Formula & Space group & Case & Method & Remark & Calculated band-gap energy [eV] & measured \\
\hline
TiGeO$_4$ & Cmmm & - & HSEsol & - & 2.74 & - \\
TiZrPb$_2$O$_6$ & I4mm & - & DFT (LDA) & - & 2.08 & - \\
CuNi$_3$Co$_4$ & Pmmm & at 6 GPa & DFT-PBE & - & 0.00 & - \\
ZnMgO$_2$ & P3m1 & (10$\bar{1}$0) plane strained biaxially by -3% & r2SCAN+D4 & - & 3.15 & Mg0.5Zn0.5O (alloy): band gap = 4.5 eV (film) \\
InAlN$_2$ & Amm2 & - & PBE+D4 & doubtful: the gap is so narrow that the bands may be crossed or inverted & 0.13 & Al0.5In0.5N (alloy, wurtzite, P63mc): optical gap = 2.56 eV (film, sputtered on sapphire, degenerate n-type 10^20-10^21 cm-3, Burstein-Moss shifted) \\
Ga$_2$B$_3$P$_5$ & Imm2 & +1.2% uniaxial strain parallel to [001] & HSE06@PBE & - & 0.99 & - \\
In$_6$As$_5$Sb & P3m1 & (11$\bar{2}$0) plane strained biaxially by -4.5% & DFT-PBEsol & - & 0.00 & - \\
Ta$_2$SrBaO$_6$ & Amm2 & constrained to the BaSrRu$_2$O$_6$ lattice & DFT-HSE06 & - & 0.00 & - \\
Sr$_2$SBr$_2$ & Ibam & constrained to the Sr$_2$SI$_2$ lattice & DFT (LDA) & doubtful: it relaxed to a cell whose proportions differ from the given one's by over 8% & 1.56 & - \\
Mo$_2$SeTe$_3$ & P$\bar{6}$m2 & (0001) plane strained biaxially by +0.5% & PBE0@PBE & - & 1.38 & - \\
monoclinic SrC$_2$ & - & - & GW (G₀W₀@PBE) & - & 4.24 & - \\
Tl$_3$AsS$_3$ & R3m & (11$\bar{2}$0) plane strained biaxially by +2% & GW (G₀W₀@PBE) & - & 1.46 & - \\
HCdOCl & P63mc & - & GW (G₀W₀@PBE) & - & 4.25 & - \\
AlYO$_3$ & R$\bar{3}$c & -3.6% strain along [0001], no Poisson relaxation & DFT (LDA) & - & 4.91 & - \\
Ga$_2$MgS$_2$Se$_2$ & C2 & - & HSE06@PBE & - & 3.23 & - \\
CsRbTiCl6 & F-43m & on the lattice of CsRbZrCl6 & DFT-HSE06 & - & 3.62 & - \\
MgCd2ZnO4 & Cm & -0.75% uniaxial strain along [100] & DFT-PBEsol & - & 0.38 & - \\
AlGaN$_2$ & P3m1 & (0001) plane strained biaxially by +0.5% & DFT-PBEsol & - & 2.71 & - \\
MnCaSSe & Cm & - & DFT-PBE & - & 0.80 & - \\
GaBP2 & R3m & +1% uniaxial strain along [0001] & GW (G₀W₀@PBE) & - & 1.02 & - \\
SnZrCa$_2$O$_6$ & P4/mmm & - & DFT-PBE & - & 2.26 & - \\
FeCdSr$_2$O$_4$ & I4/mmm & (100) plane strained biaxially by -0.8% & BLYP & - & 0.00 & - \\
cubic ZnSe & - & (001) plane strained biaxially by +2.4% & GW (G₀W₀@PBEsol) & - & 2.08 & unstrained ZnSe (F-43m): band gap = 2.7 eV (bulk) \\
SnF$_2$ & P4$_1$2$_1$2 & (110) plane strained biaxially by -1% & PBEsol0 & - & 4.86 & - \\
Cr2CGe MAX phase & P63/mmc & - & rSCAN & - & 0.00 & band gap = 0 eV (Cr2AlC type, a metal, no gap) \\
In2BP2As & Imm2 & - & DFT-PBE & - & 0.30 & - \\
InPO$_4$ & Cmmm & - & mBJ & - & 3.02 & InPO4 (orthorhombic, Cmcm): band gap = 4.5 eV \\
Ga$_2$InP$_3$ & P3m1 & (11$\bar{2}$0) plane strained biaxially by -2.4% & GW (G₀W₀@LDA) & - & 1.46 & - \\
Ba2SnO4 & I4/mmm & - & DFT-HSE06 & - & 3.94 & - \\
alpha-GaN & - & - & GW (G₀W₀@PBE) & - & 3.12 & band gap = 3.51 eV (wurtzite, 2 K) \\
WGeSi2O8 & C2/m & +0.5% uniaxial strain along [010] & DFT-PBEsol & - & 0.00 & - \\
NiMnO$_2$ & C2/m & constrained to the FeNiO$_2$ lattice & DFT-PBE & - & 0.40 & - \\